DFT results

Crystal, Space group, Case, Method, Result, lab value
BiAsS3, -, nanosheet, HSE06@PBE, calculated smallest direct gap 2.104 eV, -
Na2NbNO6, No. 155, at 10 GPa, HSE06@PBE, calculated band gap 2.95 eV, -
Pt, Im-3m, -, PBE, volume 15.8 Å³ per atom, Pt (Fm-3m): volume 15.08 Å³/atom (diffraction)
TaFe2, No. 227, -, PBEsol, net magnetic moment 0.77 μB per atom, -